- Ag3Cu3In2 (Pmm2), uniaxial strain ε = -1% along [100]: DFT (PBEsol) average volume per atom 17 Å^3/atom
- zinc-blende HgSe (F-43m), +4.5% biaxial strain parallel to (001): PBE+D3 average volume per atom 30 Å^3/atom; vs experiment: unstrained HgSe (F-43m): volume = 28.15 Å³/atom (diffraction)
- AgMg2InSe4 (Cm): DFT (PBE) average volume per atom 28 Å^3/atom
- L21 TiCo2Sn: DFT (PBE) average volume per atom 14 Å^3/atom; vs experiment: volume = 14.02 Å³/atom (diffraction)
- Si3C2Ge (I-4m2): revPBE average volume per atom 14 Å^3/atom
- SrLa2CoO5 (I4/mcm): PBE+U average volume per atom 15 Å^3/atom
- Mo2N (I41/amd), -3% biaxial strain in the (001) plane: PET-OMAD-S (machine-learned potential) average volume per atom 11 Å^3/atom; vs experiment: unstrained Mo2N (I41/amd): volume = 11.76 Å³/atom (diffraction)
- chalcopyrite MgSiAs2 (I-42d): SevenNet-l3i5 (machine-learned potential) average volume per atom 24 Å^3/atom